First-principles data

When MnSi [#221] is calculated with DFT-r2SCAN, the cell volume per atom is 10.6 Å^3/atom. Measurements on MnSi (P213) find a volume of 11.82 Å³/atom (diffraction).

We ran DFT-PBE on MgMn6Ga3As3 [#187] (under biaxial strain of +0.8% in the (0001) plane) and found that its cell volume per atom is 14.7 Å^3/atom.

We ran MACE-MPA-0 (machine-learned potential) on SrMnSi2 [I4/mmm] (at 4 GPa) and found that its cell volume per atom is 19.6 Å^3/atom.

When PbZnF4 [#65] is calculated with SevenNet-0 (machine-learned potential), the cell volume per atom is 16.3 Å^3/atom.

We ran PET-MAD-S 1.6 (machine-learned potential) on CsRbSnF6 [P3m1] and found that its cell volume per atom is 18.0 Å^3/atom.

When NaVS2 [#164] is calculated with DFT-r2SCAN, the cell volume per atom is 18.3 Å^3/atom. When NaVS2 (R3m) is measured, the volume is 16.98 Å³/atom (diffraction).

We ran DFT (LDA) on PbBi2ZrO6 [R3] and found that its cell volume per atom is 15.1 Å^3/atom.

When Pt2Pd2GeSi3 [#6] (under biaxial strain of -1% in the (001) plane) is calculated with DFT-PBEsol, the cell volume per atom is 14.9 Å^3/atom.

When Pb3SeTe2 [#164] (at 3 GPa) is calculated with GFN1-xTB (tight binding), the cell volume per atom is 27.8 Å^3/atom.

When SnGeO4 [Pmn21] (+3% uniaxial strain along [100]) is calculated with DFT-PBEsol, the cell volume per atom is 10.9 Å^3/atom.

We ran rev-vdW-DF2 on Ca2GaGe [Amm2] and found that its cell volume per atom is 25.8 Å^3/atom.

When Ta2Nb5VN8 [#156] (at 6 GPa) is calculated with PET-MAD-S 1.6 (machine-learned potential), the cell volume per atom is 12.4 Å^3/atom.

We ran DFT-PBE on CsNaS [#129] and found that its cell volume per atom is 31.1 Å^3/atom. When it is measured, the volume is 30.43 Å³/atom (diffraction).

We ran DFT-PBE on Ba2MgCl4I2 [#139] and found that its cell volume per atom is 39.3 Å^3/atom.

When HfMo3N4 [#12] is calculated with DFT-PBEsol, the cell volume per atom is 10.3 Å^3/atom.

When TiNbN2 [#123] is calculated with DFT-PBE, the cell volume per atom is 10.3 Å^3/atom.

When Y2In2AlN5 [Imm2] (at 6 GPa) is calculated with PET-MAD-S 1.6 (machine-learned potential), the cell volume per atom is 12.2 Å^3/atom.

We ran SevenNet-0 (machine-learned potential) on NiFe [#227] and found that its cell volume per atom is 11.3 Å^3/atom. In the lab, NiFe (P4/mmm) shows a volume of 11.49 Å³/atom (diffraction).

When As4S4TeSe [#44] (-1.5% strain applied along the [100] axis) is calculated with DFT (LDA) (remark: doubtful: it relaxed to a cell whose proportions differ from the given one's by over 8%), the cell volume per atom is 23.2 Å^3/atom.

We ran DFT-PBEsol on MoRu3 [#187] and found that its cell volume per atom is 13.8 Å^3/atom.

We ran MS2 on ordered Ta0.4Nb0.6N [#166] (at 20 GPa) and found that its cell volume per atom is 10.1 Å^3/atom.

We ran DFT-PBE on Ho2Mn12Sb3P4 [#174] and found that its cell volume per atom is 14.8 Å^3/atom.

We ran WC on cubic HgTe [#216] and found that its cell volume per atom is 34.6 Å^3/atom. When it is measured, the volume is 33.85 Å³/atom (diffraction).

We ran optB88-vdW on GeSi5 [#156] (under biaxial strain of +0.75% in the (0001) plane) and found that its cell volume per atom is 21.2 Å^3/atom.

We ran MACE-MPA-0 (machine-learned potential) on NbMoAl4 [#22] (at 5 GPa) and found that its cell volume per atom is 15.5 Å^3/atom.

We ran CHGNet 0.3.0 (machine-learned potential) on wurtzite LiF [P63mc] (+2% biaxial strain in the (11-20) plane) and found that its cell volume per atom is 10.8 Å^3/atom. Experimentally, unstrained LiF (Fm-3m) has a volume of 8.17 Å³/atom (diffraction).

We ran DFT-PBEsol on KCdSb [P4/nmm] (+1.5% uniaxial strain along [110]) and found that its cell volume per atom is 31.3 Å^3/atom.

We ran DFT-r2SCAN on Li2Cu2NCl [Immm] and found that its cell volume per atom is 16.1 Å^3/atom.

We ran DFT-PBE on ZrVPt2Si2 [#31] (non-spin-polarized) and found that its cell volume per atom is 15.4 Å^3/atom.

When HfZr2O6 [#139] (at 12 GPa) is calculated with MACE-MPA-0+D3(BJ) (machine-learned potential), the cell volume per atom is 10.6 Å^3/atom.

We ran MACE-MPA-0 (machine-learned potential) on SrCaTi2O6 [#123] and found that its cell volume per atom is 12.0 Å^3/atom.

We ran AM05 on NiAl [#166] (CuPt-type starting geometry) and found that its cell volume per atom is 12.2 Å^3/atom. Experiment gives NiAl (Pm-3m) a volume of 11.96 Å³/atom (diffraction).